Q: What does r²SCAN give for monazite LaPO4?
A: The bulk elastic modulus is 116 GPa.
In the lab, it shows a bulk modulus of 125 GPa (single crystal, high-pressure single-crystal X-ray diffraction).

Task: estimate the B3LYP result for GdPdBi [F-43m].
Answer: calculated minimum direct band gap 0.38 eV
As measured, it has a band gap of 0.07 eV (polycrystal, thermal activation of resistivity above room temperature).

Task: estimate the r2SCANh result for heazlewoodite (Ni3S2).
Answer: unit-cell parameter a 5.667 angstrom and c 7.007 angstrom
Experiment gives it a = 5.746, c = 7.134 Å (heazelwoodite, rhombohedral).

Q: What does OFR2 give for Ni2TaAl [Fm-3m]?
A: The enthalpy of formation is -0.46 eV atom⁻¹.

Task: estimate the PET-OMat, Reuss's bound at 300 K, on a structure that the potential relaxed and DFT didn't result for rock-salt NaF [Fm-3m, cubic].
Answer: bulk elastic modulus 37 GPa
Experimentally, it has a bulk modulus of 48.3 GPa (rock salt, single crystal, 298 K, adiabatic, from single-crystal elastic constants, ultrasonic pulse).

Task: estimate the HSE06, corrected for spin-orbit coupling result for zinc-blende AlSb.
Answer: enthalpy of formation -0.29 eV atom⁻¹
Experiment gives it a formation enthalpy of -0.26092 eV/atom (298 K).

Task: estimate the PBE+D3 result for tetragonal MgF2.
Answer: enthalpy of formation -3.56 eV atom⁻¹
In the lab, it shows a formation enthalpy of -1123.4 kJ/mol (298 K).

Q: What does G0W0@PBE give for Tl3AsSe3 [R3m, rhombohedral] (on the r2SCAN+rVV10 structure)?
A: The calculated E_gap is 1.21 eV.
When it is measured, the band gap is 1.3 eV.

Task: estimate the r2SCAN+rVV10 result for rhombohedral CsGeBr3 [R3m, rhombohedral].
Answer: unit-cell parameter a 7.827 angstrom and c 9.849 angstrom
When it is measured, a = 7.899, c = 9.998 Å (powder X-ray diffraction).

Task: estimate the r2SCAN+D4 result for Nb2CAs MAX phase [P63/mmc].
Answer: bulk elastic modulus 220 GPa
When it is measured, the bulk modulus is 224 GPa (295 K, synchrotron X-ray diffraction in a diamond anvil cell to 41 GPa).

Q: What does r²SCAN give for NbNi3 [Pmmn, orthorhombic]?
A: The unit-cell parameter a is 4.222 angstrom, the b-axis lattice constant is 5.068 angstrom and the c is 4.516 angstrom.
When NbNi3 (Pmmn) is measured, a = 4.25, b = 5.11, c = 4.54 Å (diffraction, on the paper's own axes).

Task: estimate the vdW-DF-cx result for double perovskite Cs2NaFeCl6 [Fm-3m] (remark: without LO-TO splitting).
Answer: highest phonon wavenumber at q = 0 (without LO–TO splitting) 284 1/cm
As measured, it has a highest zone-centre phonon of 299.7 cm⁻¹ (single crystal, 110 K, polarised Raman scattering).

Q: What does r2SCAN+rVV10 give for B1 SrSe?
A: The high-frequency dielectric constant is 4.73.
In experiments on it, the electronic permittivity is 4.24.

Q: What does LDA give for cotunnite (PbCl2) [Pnma]?
A: The unit-cell parameter a is 7.403 angstrom, the b-axis lattice constant is 4.412 angstrom and the c is 8.898 angstrom.
In the lab, it shows a = 7.605 Å (compiled crystal data, on the paper's own axes).

Q: What does r2SCAN0 give for hexagonal close-packed Lu?
A: The spin magnetic moment of Lu is 0.38 μB.

Task: estimate the OFR2 result for NbN [Fm-3m, cubic].
Answer: enthalpy of formation -1.14 eV atom⁻¹
As measured, NbN (phase not stated) has a formation enthalpy of -59 kcal/mol (298 K).

Q: What does r2SCAN, corrected for spin-orbit coupling give for Mn3Sn [P63/mmc, hexagonal]?
A: The enthalpy of formation is -0.03 eV atom⁻¹.

Task: estimate the DD-RSH-CAM with spin-orbit coupling result for GaF3 [R-3c, rhombohedral] (on the r2SCAN structure).
Answer: calculated minimum direct band gap 12.12 eV
In the lab, GaF3 (R-3c) shows a band gap of 9.8 eV.

Task: estimate the HSEsol result for antifluorite Li2S.
Answer: volume per atom 15.0 A^3/atom
Measurements on it find a volume of 15.62 Å³/atom (diffraction).

Q: What does r2SCAN+D3 give for Ru2Si3 [Pbcn, orthorhombic]?
A: The enthalpy of formation is -0.66 eV atom⁻¹.

Task: estimate the LAK result for Pd2ZrSn [Fm-3m, cubic].
Answer: unit-cell parameter a 6.716 angstrom
Measurements on Pd2ZrSn (Fm-3m) find a = 6.561 Å (cubic MnCu2Al-type full Heusler, 300 K, powder XRD).

Q: What does vdW-DF2 give for CsSCN [Pnma, orthorhombic]?
A: The volume per atom is 27.6 A^3/atom.
Experimentally, it has a volume of 26.31 Å³/atom (diffraction).

Task: estimate the vdW-DF3-opt2 result for sanmartinite (ZnWO4).
Answer: unit-cell parameter a 4.683 angstrom, b-axis lattice constant 5.744 angstrom, c 4.935 angstrom and β 90.58 °
As measured, it has a = 4.693, b = 5.721, c = 4.928 Å (diffraction, on the paper's own axes).

Task: estimate the BLYP result for rutile ZnF2.
Answer: volume per atom 12.5 A^3/atom
When it is measured, the volume is 11.56 Å³/atom (diffraction).